Crystal; Space group; Case; Theory; Remark; Result; observed
TaHf5C6; C2/m, #12; -; PET-OMAD-S (machine-learned potential); -; "G_VRH 171.1 GPa; polycrystalline Young's modulus (Hill) 415.8 GPa; Poisson's ratio (Voigt–Reuss–Hill average) 0.215; longitudinal acoustic velocity (polycrystalline average) 5.966 km s⁻¹; polycrystalline transverse sound velocity 3.595 km s⁻¹; Debye temperature from elastic constants 517.4 K"; -
MnCo2Al; Fm-3m; -; HSE12; doubtful; "G_VRH 71.27 GPa; polycrystalline Young's modulus (Hill) 173.6 GPa; c11 154.7 GPa; c12 76.57 GPa; c44 106.5 GPa; Poisson's ratio (Voigt–Reuss–Hill average) 0.218"; -
Cd5Mg2S5Se2; Cm, #8; -; DFT-PBEsol; -; effective mass of electrons 0.14 m_0; -
ordered Cd0.5Hg0.5S; Cm, #8; -; DFT-HSE06; -; "mass per unit volume 6.082 g/cm³; mean nearest-neighbour (NN) spacing 2.554 angstrom"; -
barium cuprate (BaCuO2); Cmmm, #65; ε_[010] = +1.6%, uniaxial; DFT-HSE06; -; "E_strained − E_unstrained 2.770 meV per atom; uniaxial normal stress (compression negative) 3.623 GPa"; -
Ag3NiCo4; R-3m, #166; -; EAM (force field); -; bulk modulus K 152 GPa; -
Sn2InCuO6; R3, #146; -; DFT-PBEsol; -; density of states within about 0.2 eV of the Fermi energy 0.707 states/eV per atom; -
Fe4Si3Ge3; C222; +0.75% uniaxial strain along [001]; DFT-HSE06; -; calculated bandgap energy 0.77 eV; -
NbTaZr; P3m1, #156; -; sX-LDA; -; "density of states within about 0.2 eV of the Fermi energy 1.161 states/eV per atom; ⟨vF⟩ 3.423 10⁵ m/s"; -
MgZn4SSe4; R3m; -0.75% biaxial strain in the (10-10) plane; DFT-r2SCAN; -; "c-axis lattice parameter 48.83 angstrom; mass per unit volume 4.674 g/cm³; mean nearest-neighbour (NN) spacing 2.419 angstrom; minimum first-shell distance around Se 2.437 angstrom; largest Se–ligand distance in the first coordination shell 2.560 angstrom; (10-10) out-of-plane strain 0.615 %"; -
TaCoSe5; Cmcm; on the lattice of TaCoTe5; DFT (LDA); -; "degree of spin polarisation around EF -56.78 %; maximum local spin moment 1.232 μB"; -
NiCo2Fe5; R3m, #160; -; DFT-HSE06; -; magnetic moment per atom 2.47 μB/atom; -
ScCdSbS; R3m, #160; -; DFT-PBEsol; -; "c33 83.95 GPa; c44 5.49 GPa; Poisson's ratio (Voigt–Reuss–Hill average) 0.413; longitudinal acoustic velocity (polycrystalline average) 3.562 km s⁻¹; polycrystalline transverse sound velocity 1.370 km s⁻¹; Debye temperature from elastic constants 150.1 K"; -
Zr3TiC2Sn2; P3m1, #156; ε_[11-20] = +1.2%, uniaxial; DFT-r2SCAN; -; "density of states within about 0.2 eV of the Fermi energy 0.411 states/eV per atom; E_strained − E_unstrained 1.427 meV per atom; uniaxial normal stress (compression negative) 2.313 GPa"; -
NiTa3W2; P4/mmm, #123; [001], [100] shear strain component = +6.75%; r²SCAN+SOC; -; "density of states within about 0.2 eV of the Fermi energy 0.909 states/eV per atom; E_strained − E_unstrained 16.53 meV per atom; tangential stress 4.984 GPa"; -
Gd2BaTe3; C2/m, #12; -; DFT-HSE06; -; calculated bandgap energy 0.00 eV; -
Mo3Ti4; R-3m, #166; -; r²SCAN+SOC; -; density of states within about 0.2 eV of the Fermi energy 1.485 states/eV per atom; -
Ga2Cd; I4/mmm, #139; -; DFT-r2SCAN; -; bulk modulus K 57 GPa; -
KHgN3O6; R3; -; vdW-DF-cx; -; bulk modulus K 31 GPa; -
BYNO (Ba2YNbO6); Fm-3m, #225; -; WC; doubtful; effective mass of electrons 0.65 m_0; -
Pb6H18F2N2Pd; C2/m, #12; -; r²SCAN+rVV10; -; E_form 0.14 eV per atom; -
Ni2RuCdC; P4/mmm, #123; -; WC; doubtful: it includes the strain energy of another functional's geometry; E_form 0.04 eV per atom; -
GaRuMnNb; F-43m, #216; -1.5% equibiaxial strain in (001); DFT (LDA); -; mean atomic volume 13.2 Å3/atom; -
Ca2MgRhO6; R-3; -3.6% biaxial strain in the (0001) plane, other dimensions held; DFT-r2SCAN; "not the ground state; doubtful"; E_strained − E_unstrained 39.33 meV per atom; -
PtRu; P4/mmm, #123; [001], [100] shear strain component = +3.38%; DFT-PBEsol; without LO-TO splitting; highest phonon wavenumber at q = 0 (without LO–TO splitting) 220 1/cm; -
C4H6Te2; Fdd2; -; r²SCAN+D3(BJ); -; mean atomic volume 15.5 Å3/atom; -
BeK4AsP; R3m, #160; -; PET-OMAD-S (machine-learned potential); -; E_form -0.37 eV per atom; -
Ba6MgLi; I4/mmm; -; r²SCAN+SOC; -; mean atomic volume 54.9 Å3/atom; -
PtCo6Ge4; P3m1, #156; -3% equibiaxial strain in (0001); DFT-HSE06; doubtful: the cell isn't fully relaxed; calculated bandgap energy 0.00 eV; -
C4H4N8O2; P21/c; at 3 GPa; rVV10; -; mean atomic volume 8.9 Å3/atom; C4H4N8O2 (P21/c) at ambient pressure: volume = 10.03 Å³/atom (153 K, diffraction)
Ir2Cd2RbKCl12; C2, #5; ε_[100] = +2%, uniaxial; r²SCANh; -; calculated bandgap energy 3.47 eV; -
In2NaAgTe4; I-42m, #121; -; DFT-r2SCAN; -; "photon energy at which the absorption coefficient reaches 10 μm⁻¹ 1.905 eV; optical reflectance for 589 nm light 25.86 %; real refractive index (589 nm) 2.947; extinction coefficient at 589 nm 0.565; real refractive index (193 nm) 1.403; extinction coefficient at 193 nm 2.115"; -